Calculations on AuGaCl4 (I-4) with r2SCAN meta-GGA yield a min. optical phonon freq. at Γ (imag. as negative) of -47.54 cm^-1.
Calculations on WAlO4 (Cmmm) (+0.75% biaxial strain in the (001) plane) with HSE06 hybrid DFT yield an atomic volume of 10 Å³/atom. When unstrained WAlO4 (C2/m) is measured, the volume is 9.78 Å³/atom (diffraction).